* Se1 Sn1 Te1 (P6_3mc, #186), at 1 GPa: DFT-LDA average volume per atom 26.2 Å³ per atom
* beta-InSe (P6_3/mmc, #194), (0001) biaxial strain, ε = -4.5%: DFT-LDA (remark: without LO-TO splitting) top zone-centre optical mode 247 cm-1 [measured: unstrained InSe (P63/mmc): highest zone-centre phonon 227 cm⁻¹ (micro-Raman at room temperature)]